formula & symmetry & case & method & remark & volume per atom [Å3/atom] & lab value \\
\hline
Co$_2$Cu$_2$InAl & P-6m2 & - & PET-OMat-S (machine-learned potential) & - & 13.5 & - \\
dihafnium silicide & I4/mcm & - & PET-OMat-S (machine-learned potential) & - & 18.7 & - \\
BiAlS$_3$ & R3c & at a pressure of 0.5 GPa & PET-OMAD-S (machine-learned potential) & - & 20.8 & - \\
Al2NP & R3m & - & DFT (r2SCAN) & - & 15.0 & - \\
AlNi & R-3m & +3% equibiaxial strain in (0001) & DFT-PBEsol & - & 12.7 & unstrained AlNi (Pm-3m): volume 11.96 Å³/atom (diffraction) \\
InGa2AlP4 & Cm & -1% biaxial strain in the (010) plane & GFN1-xTB (tight binding) & - & 22.6 & - \\
tantalum nitride & P6$_3$/mmc & - & DFT-PBEsol & - & 10.5 & volume 9.89 Å³/atom (diffraction) \\
InGa2Al3N6 & P3m1 & -1.6% biaxial strain in the (10-10) plane & DFT (r2SCAN) & - & 11.3 & - \\
Ba2SnTiO6 & Fm-3m & -2% uniaxial strain along [001] & rigid-ion Morse (force field) & - & 13.3 & - \\
ZrOSe & F-43m & - & MACE-MPA-0 (machine-learned potential) & - & 18.4 & - \\
B2 TiRu & Pm-3m & at 10 GPa & DFT (r2SCAN) & - & 13.9 & TiRu (Pm-3m) at ambient pressure: volume 14.42 Å³/atom (diffraction) \\
InAlO$_3$ & R3m & uniaxial [0001] strain of +0.8% & DFT-PBE & - & 11.3 & - \\
Mo3 Re1 S8 & No. 187 & - & r2SCAN+D3(BJ) & - & 17.8 & - \\
InGa$_2$As$_2$Sb & P3m1 & - & r2SCAN+rVV10 & - & 26.5 & - \\
TaTiC2 & P-6m2 & at 3 GPa & DFT-PBEsol & - & 10.4 & - \\
Mn$_5$CdSe & P4/mmm & -1.6% equibiaxial strain in (001) & PET-OMat-S (machine-learned potential) & - & 15.8 & - \\
BaZrGe$_2$O$_7$ & Imma & - & SevenNet-l3i5+D3(BJ) (machine-learned potential) & - & 12.0 & - \\
MnFe$_2$Pt$_2$Co$_7$ & Pmm2 & - & DFT-PBE & - & 12.2 & - \\
Tl$_2$Te$_5$ & I4/m & - & PBE+D3(BJ) & - & 34.6 & - \\
InGaAl2O6 & R3 & - & DFT-PBE & - & 10.1 & - \\
vacancy-ordered double perovskite Cs2SnCl6 & Fm-3m & -1% biaxial strain in the (001) plane & DFT-PBEsol & - & 30.8 & unstrained Cs2SnCl6 (Fm-3m): volume 30.97 Å³/atom (diffraction) \\
In2AlN3 & P-3m1 & at 2 GPa & MACE-MPA-0 (machine-learned potential) & - & 11.3 & - \\
GeSi3O8 & C2 & - & DFT-PBEsol & - & 14.8 & - \\
Ca$_2$ScTaO$_6$ & P4/mmm & - & SevenNet-0 (machine-learned potential) & - & 13.2 & - \\
CoPt3Ge4 & Pm & - & DFT (r2SCAN) & - & 15.5 & - \\
Ga$_6$AsSb$_5$ & Cm & - & MACE-MPA-0 (machine-learned potential) & - & 28.8 & - \\
Y$_2$AlCoO$_6$ & P-6m2 & - & MACE-MPA-0 (machine-learned potential) & not the ground state & 12.4 & - \\
GaAl$_2$As$_3$ & P3m1 & -2.4% equibiaxial strain in (0001) & DFT (r2SCAN) & - & 22.1 & - \\
L12 TaIr3 & Pm-3m & - & DFT (r2SCAN) & - & 14.9 & volume 14.70 Å³/atom (diffraction) \\
Cd$_3$MgCu$_2$O$_6$ & P31m & - & DFT-PBEsol & - & 13.7 & - \\
W$_2$MoS$_6$ & P3m1 & +1.5% equibiaxial strain in (0001) & DFT (LDA) & - & 17.3 & - \\
HfTi2WO8 & Imm2 & - & MACE-MPA-0 (machine-learned potential) & - & 11.7 & - \\